First-principles data

Calculations on MoN2H2 (No. 160) with r2SCAN+rVV10 yield a calculated density of 5.28 g/cm3, an energy relative to competing phases of -78 meV atom⁻¹ and an atomisation energy per atom of 4.61 eV atom⁻¹.

Calculations on Zr8B5AsN4 (P63/mmc) with PBEsol yield a calculated density of 6.89 g/cm3, an energy relative to competing phases of 106 meV atom⁻¹ and a density of states at the Fermi energy of 0.25 per eV per atom.

Calculations on Cs3W2Si2N8 (No. 115) with r²SCAN yield a calculated density of 5.54 g/cm3, an energy relative to competing phases of 48 meV atom⁻¹, an atomisation energy per atom of 5.17 eV atom⁻¹ and a density of states at the Fermi energy of 0.28 per eV per atom.

In experiments on Sc2O3 (Ia-3), the cohesive energy is 7.03 eV per atom (with the zero-point motion left in, extrapolated to 0 K, from enthalpies of formation and atomisation). In experiments on Sc2O3 (cubic, Ia-3), the density is 3.864 g/cm³ (298 K). Calculations on Gd2S3-type Sc2O3 with r²SCAN yield a calculated density of 4.44 g/cm3, an energy relative to competing phases of 151 meV atom⁻¹ and an atomisation energy per atom of 7.02 eV atom⁻¹.

With r²SCAN, we obtain for Nb2WB2 (No. 127) a calculated density of 10.60 g/cm3, an energy relative to competing phases of -6 meV atom⁻¹, an atomisation energy per atom of 7.33 eV atom⁻¹ and a density of states at the Fermi energy of 0.25 per eV per atom.

Calculations on Ta2Ga3As (No. 38) with r²SCAN yield a calculated density of 11.04 g/cm3, an energy relative to competing phases of 107 meV atom⁻¹, an atomisation energy per atom of 4.81 eV atom⁻¹ and a density of states at the Fermi energy of 0.14 per eV per atom.

Measurements on CaP2O6 (tetragonal) find a density of 2.82 g/cm³. Calculations on CaP2O6 (No. 15) with r2SCAN+rVV10 yield a calculated density of 2.76 g/cm3, an energy relative to competing phases of 18 meV atom⁻¹ and an atomisation energy per atom of 5.68 eV atom⁻¹.

Calculations on Hf2W3C5 (No. 194) with r²SCAN yield a calculated density of 14.47 g/cm3, an energy relative to competing phases of 80 meV atom⁻¹, an atomisation energy per atom of 7.93 eV atom⁻¹ and a density of states at the Fermi energy of 0.10 per eV per atom.

With r2SCAN+rVV10, we obtain for LiBC (P63/mmc) a calculated density of 2.18 g/cm3, an energy relative to competing phases of -88 meV atom⁻¹ and an atomisation energy per atom of 5.66 eV atom⁻¹.

With r2SCAN+rVV10, we obtain for SbS (No. 15) a calculated density of 4.38 g/cm3, an energy relative to competing phases of 27 meV atom⁻¹ and an atomisation energy per atom of 3.17 eV atom⁻¹.

As measured, Ho2Ti2O7 (Fd-3m) has a density of 6940 kg/m³. Calculations on Ho2Ti2O7 pyrochlore with r²SCAN yield a calculated density of 7.03 g/cm3 and an energy relative to competing phases of 14 meV atom⁻¹.

With r2SCANh, we obtain for ZnUZr22O24N16 (Pm) a calculated density of 5.31 g/cm3.

Calculations on Li2Be7Nb2O11 (No. 156) with r²SCAN yield a calculated density of 4.20 g/cm3, an energy relative to competing phases of 51 meV atom⁻¹ and an atomisation energy per atom of 6.15 eV atom⁻¹.

With r²SCAN, we obtain for GeSiO4 (P3121) a calculated density of 3.50 g/cm3, an energy relative to competing phases of 41 meV atom⁻¹ and an atomisation energy per atom of 5.70 eV atom⁻¹.

With r²SCAN, we obtain for ScNb3C3 (No. 221) a calculated density of 6.65 g/cm3, an atomisation energy per atom of 7.09 eV atom⁻¹ and a density of states at the Fermi energy of 0.931 per eV per atom.

Calculations on YTiSi (No. 129) with r²SCAN yield a calculated density of 4.41 g/cm3, an energy relative to competing phases of -36 meV atom⁻¹, an atomisation energy per atom of 5.23 eV atom⁻¹ and a density of states at the Fermi energy of 0.40 per eV per atom.

With r2SCAN+rVV10, we obtain for SnTe2 (No. 58) a calculated density of 5.95 g/cm3, an energy relative to competing phases of 110 meV atom⁻¹, an atomisation energy per atom of 2.91 eV atom⁻¹ and a density of states at the Fermi energy of 0.26 per eV per atom.

With r²SCAN, we obtain for Pd2SbAs2P (No. 4) a calculated density of 7.55 g/cm3, an energy relative to competing phases of 83 meV atom⁻¹, an atomisation energy per atom of 3.61 eV atom⁻¹ and a density of states at the Fermi energy of 0.18 per eV per atom.

With r²SCAN, we obtain for Li6SrMg4Si2Te2Se2 (No. 166) a calculated density of 3.03 g/cm3, an energy relative to competing phases of 33 meV atom⁻¹ and an atomisation energy per atom of 3.17 eV atom⁻¹.

Calculations on HfNiGe (No. 62) with r²SCAN yield a calculated density of 11.33 g/cm3, an energy relative to competing phases of 37 meV atom⁻¹, an atomisation energy per atom of 5.73 eV atom⁻¹ and a density of states at the Fermi energy of 0.12 per eV per atom.

With r2SCAN+D4, we obtain for Pt2GaSe6 (No. 12) a calculated density of 8.28 g/cm3, an energy relative to competing phases of 53 meV atom⁻¹ and a density of states at the Fermi energy of 0.35 per eV per atom.

With r²SCAN, we obtain for AgSb2O6 (No. 74) a calculated density of 5.55 g/cm3, an energy relative to competing phases of 124 meV atom⁻¹ and an atomisation energy per atom of 3.86 eV atom⁻¹.

Calculations on Ti2Nb4N3Cl5F (No. 7) with r2SCAN+D4 yield a calculated density of 4.80 g/cm3, an energy relative to competing phases of 112 meV atom⁻¹ and a density of states at the Fermi energy of 0.32 per eV per atom.

With r²SCAN, we obtain for Ni21Sn2B20 (No. 139) a calculated density of 7.53 g/cm3, an energy relative to competing phases of 36 meV atom⁻¹, an atomisation energy per atom of 5.51 eV atom⁻¹ and a density of states at the Fermi energy of 0.26 per eV per atom.

With r²SCAN, we obtain for AgTh2V3O12 (No. 141) a calculated density of 5.85 g/cm3, an energy relative to competing phases of -16 meV atom⁻¹ and an atomisation energy per atom of 6.39 eV atom⁻¹.

With r²SCAN, we obtain for Tl4BeAl4Si2S13 (No. 120) a calculated density of 3.72 g/cm3, an energy relative to competing phases of 22 meV atom⁻¹ and an atomisation energy per atom of 4.08 eV atom⁻¹.

As measured, Rb2Si4O9 (amorphous) has a density of 2.862 g/cm³. Calculations on Rb2Si4O9 (No. 176) with r²SCAN yield a calculated density of 3.77 g/cm3, an energy relative to competing phases of 6 meV atom⁻¹ and an atomisation energy per atom of 5.90 eV atom⁻¹.

Calculations on YMnFeO4 (No. 14) with r²SCAN yield a calculated density of 4.97 g/cm3, an energy relative to competing phases of 22 meV atom⁻¹ and an atomisation energy per atom of 5.89 eV atom⁻¹.

With r2SCAN+rVV10, we obtain for ordered Ge0.125Si0.875 (No. 215) a calculated density of 2.75 g/cm3, an energy relative to competing phases of 4 meV atom⁻¹ and an atomisation energy per atom of 4.72 eV atom⁻¹.

With r²SCAN, we obtain for KBiTeO6 (No. 149) a calculated density of 5.20 g/cm3, an energy relative to competing phases of 40 meV atom⁻¹ and an atomisation energy per atom of 3.71 eV atom⁻¹.

With r²SCAN, we obtain for Hf3SnO7 (P21/c) a calculated density of 9.11 g/cm3, an energy relative to competing phases of 19 meV atom⁻¹ and an atomisation energy per atom of 7.19 eV atom⁻¹.

When MoO2 (P21/c) is measured, the density is 6.34 g/cm³ (monoclinic) and the cohesive energy is 6.03 eV per atom (heats of formation). Calculations on monoclinic MoO2 (No. 14) with r²SCAN yield a calculated density of 6.47 g/cm3, an atomisation energy per atom of 5.88 eV atom⁻¹ and a density of states at the Fermi energy of 0.16 per eV per atom.